Computed values

When HfNbC2 in P4/mmm is calculated with PBEsol, the Debye temperature Θ_D from the average sound velocity is 652.1 K. When 2H-gold is calculated with EAM (force field), the Debye temperature Θ_D from the average sound velocity is 162.6 K. Experimentally, Au (fcc, Fm-3m) has a Debye temperature of 165 K (0 K, calorimetric). We ran MACE-MPA-0 (machine-learned potential) on normal spinel magnesium gallate and found that its Debye temperature Θ_D from the average sound velocity is 574.0 K. We ran PBEsol on CaSnS2 in Cmmm and found that its Debye temperature Θ_D from the average sound velocity is 334.6 K. When RhNiAl2 in P4/mmm is calculated with PBE, the Debye temperature Θ_D from the average sound velocity is 480.1 K. We ran PBE on GaScO3 in R-3c and found that its Debye temperature Θ_D from the average sound velocity is 564.9 K. We ran PET-OMat-S (machine-learned potential) on InGa3Al2N6 in Cm and found that its Debye temperature Θ_D from the average sound velocity is 622.3 K. We ran PBEsol on YSc2GaN4 in I4/mmm and found that its Debye temperature Θ_D from the average sound velocity is 691.7 K. When YSc2InN4 in R-3m is calculated with PBEsol, the Debye temperature Θ_D from the average sound velocity is 645.1 K. When ordered Mg0.5Cd0.25Zn0.25Se in C2/m is calculated with PBEsol, the Debye temperature Θ_D from the average sound velocity is 309.1 K. We ran r²SCAN on GaB2As3 in P3m1 and found that its Debye temperature Θ_D from the average sound velocity is 515.5 K. When In4B2As3Sb3 in C2 is calculated with MACE-MPA-0 (machine-learned potential), the Debye temperature Θ_D from the average sound velocity is 205.8 K. When L12 CoNi3 in Pm-3m is calculated with r²SCAN, the Debye temperature Θ_D from the average sound velocity is 426.0 K. We ran PET-OMat-S+D3(BJ) (machine-learned potential) on wurtzite zinc selenide and found that its Debye temperature Θ_D from the average sound velocity is 266.9 K. Experiment gives ZnSe (F-43m) a Debye temperature of 273 K. We ran PBEsol on FeAs2 in Pnnm (on the lattice of RuAs2) and found that its Debye temperature Θ_D from the average sound velocity is 463.1 K. In the lab, unstrained FeAs2 (Pnnm) shows a Debye temperature of 510 K (single crystal, calorimetric, specific heat). We ran PBE on Heusler Co2MnGa and found that its Debye temperature Θ_D from the average sound velocity is 466.3 K. Experiment gives Co2MnGa (Fm-3m) a Debye temperature of 360 K (L21 full Heusler, single crystal, calorimetric, specific heat). When WZ aluminum arsenide is calculated with PBEsol, the Debye temperature Θ_D from the average sound velocity is 374.0 K. As measured, AlAs (sphalerite, F-43m) has a Debye temperature of 417 K. We ran LDA on B6PSb5 in P3m1 and found that its Debye temperature Θ_D from the average sound velocity is 512.5 K and its direction-averaged hole mass m_h (harmonic mean) is 0.224 mₑ. We ran PBEsol on ordered Sn0.5Si0.5O2 in C2 and found that its Debye temperature Θ_D from the average sound velocity is 251.5 K. When BAl3Sb2As2 in Amm2 is calculated with PBE+D4, the Debye temperature Θ_D from the average sound velocity is 352.4 K. We ran MACE-MPA-0 (machine-learned potential) on BaPd2P2 in I4/mmm (relaxed from I4/mmm) and found that its Debye temperature Θ_D from the average sound velocity is 273.2 K. We ran PET-OMAD-S (machine-learned potential) on In3As2Sb in Imm2 and found that its Debye temperature Θ_D from the average sound velocity is 214.1 K. We ran PBE on YPbPO in P4/mmm and found that its Debye temperature Θ_D from the average sound velocity is 296.1 K. We ran r²SCAN on MgZn5STe5 in P3m1 and found that its Debye temperature Θ_D from the average sound velocity is 226.4 K. We ran r²SCAN on ordered YSc0.5Al0.5N2 in P2/m and found that its Debye temperature Θ_D from the average sound velocity is 677.6 K. We ran PBE+D3 on Li4PbSe2I2 in P4/mmm and found that its Debye temperature Θ_D from the average sound velocity is 177.9 K. We ran PET-OMat-S (machine-learned potential) on SnGeSiN4 in Pm and found that its Debye temperature Θ_D from the average sound velocity is 456.2 K. When delta-tungsten mononitride is calculated with PBEsol, the Debye temperature Θ_D from the average sound velocity is 515.5 K. When TiTaMo2 in P4/mmm is calculated with PBE, the Debye temperature Θ_D from the average sound velocity is 239.9 K. We ran optB88-vdW on C11b Zr2Pd and found that its Debye temperature Θ_D from the average sound velocity is 300.5 K. We ran PBE+D3(BJ) on δ-AuSn in P6_3/mmc and found that its Debye temperature Θ_D from the average sound velocity is 164.8 K. We ran PET-MAD-S 1.6 (machine-learned potential) on Al (aluminum) and found that its Debye temperature Θ_D from the average sound velocity is 442.5 K. In experiments on it, the Debye temperature is 385 K (calorimetric, fit at T near theta/2).